Computed values

Calculations on ScTa2Zn6 intermetallic (space group P6/mmm) with HSE yield a calculated energy gap of 0.00 eV.

Calculations on the lutetium manganese nickel germanide Lu2Mn3NiGe4 (space group C222) with HSE yield a calculated energy gap of 0.00 eV.

With HSE12s, we obtain for InAl3N2As2 (space group P3m1) a calculated energy gap of 0.00 eV.

Calculations on Zr3Sn (space group P63/mmc) with HSEsol yield a calculated energy gap of 0.00 eV. Measurements on Zr3Sn (A15, Pm-3n) find a band gap of 0 eV (a metal, no gap).

With AM05+U, we obtain for ordered Mg0.2Zn0.4Hg0.4Te (space group Imm2) a calculated energy gap of 0.50 eV.

With HSE, we obtain for HfTiCoNi (space group Amm2) a calculated energy gap of 0.00 eV.

Calculations on the scandium lanthanum gallium oxide Sc4La3GaO12 (space group P-1) with DD-RSH-CAM yield a calculated energy gap of 5.71 eV.

With mBJ, we obtain for Ga3AlSb3As (space group Pm) a calculated energy gap of 0.33 eV.

Calculations on 4H-SnS2 (under biaxial strain of +2% in the (0001) plane, other dimensions fixed) with rev-vdW-DF2 yield a calculated energy gap of 0.90 eV. In experiments on unstrained SnS2 (4-layer polytype, P63mc), the band gap is 2.22 eV (optical absorption).

With r2SCAN0, we obtain for AsSeBr (space group P3m1) (in the AsSeCl lattice) a calculated energy gap of 2.04 eV.

Calculations on Ta4Re (space group R-3m) with HSE yield a calculated energy gap of 0.00 eV.

With r2SCAN+rVV10, we obtain for MgPt2Al intermetallic (space group P4/mmm) a calculated energy gap of 0.00 eV.

Calculations on YZn5 intermetallic (space group P6/mmm) with r2SCAN+SOC yield a calculated energy gap of 0.00 eV.

With r²SCAN, we obtain for BaNi3Ga2 intermetallic (space group P6/mmm) a calculated energy gap of 0.00 eV.

Calculations on the barium zirconium nitride BaZrN2 (space group P4/nmm) with HSE yield a calculated energy gap of 2.10 eV. In the lab, it shows a band gap of 1.97 eV (polycrystal, optical absorption edge).

With DD-r2SCANH, we obtain for the francium cesium hydride Fr2CsH3 (space group I4/mmm) a calculated energy gap of 4.21 eV.

With B1WC, we obtain for AgAlS2 (space group P3m1) a calculated energy gap of 2.80 eV. As measured, AgAlS2 (I-42d) has a band gap of 3.13 eV (single crystal, room-temperature gap).

With HSE, we obtain for Hg3Zn3Se4Te2 (space group Cm) (P = 2 GPa) a calculated energy gap of 0.86 eV.

With QSGW, we obtain for Ca2AlTaO6 (space group Fm-3m) a calculated energy gap of 6.71 eV.

With HSE06@PBE, we obtain for InAlN2 (space group P3m1) (+1% uniaxial strain along [0001]) a calculated energy gap of 1.96 eV. Experiment gives Al0.5In0.5N (alloy, wurtzite, P63mc) an optical gap of 2.56 eV (film, sputtered on sapphire, degenerate n-type 10^20-10^21 cm-3, Burstein-Moss shifted).

With HSEsol, we obtain for TiMoVCrC2 (space group P4mm) a calculated energy gap of 0.00 eV.

With PBE0-1/3+SOC, we obtain for Cu3AgGe2S4Te2 (space group P1) a calculated energy gap of 2.35 eV.

With DFT-LDA, we obtain for WTi3Si2Ge2 (space group Pmmm) a calculated energy gap of 0.00 eV.

Calculations on NaYOsH6 (space group F-43m) (at 8 GPa) with DD-RSH-CAM yield a calculated energy gap of 5.15 eV.

Calculations on the manganese vanadium phosphide MnV3P2 (space group I4mm) with GGA-PBEsol yield a calculated energy gap of 0.00 eV.

With HSE, we obtain for the tungsten tantalum carbide WTaC2 (space group P-3m1) (in the TiTaC2 lattice) a calculated energy gap of 0.00 eV.

Calculations on ordered Rb0.5K0.5ClF (space group Cmcm) with GGA-PBEsol yield a calculated energy gap of 2.90 eV.

With optB88-vdW, we obtain for In2Al3As4Bi (space group R3m) a calculated energy gap of 0.00 eV.

Calculations on MoSi2-type Cr2Al (uniaxial ε_[100] = +2%, ε⊥ = 0) with SCAN yield a calculated energy gap of 0.00 eV.

With HSE, we obtain for chalcopyrite MgGeP2 (+0.8% [001] uniaxial strain) a calculated energy gap of 2.18 eV. As measured, unstrained MgGeP2 (sphalerite, F-43m) has a band gap of 2.0 eV.

With HSE, we obtain for CaC2N2SeS (space group P-1) a calculated energy gap of 4.13 eV.

Calculations on CuHgInTe2S (space group P1) with HSEsol yield a calculated energy gap of 0.30 eV.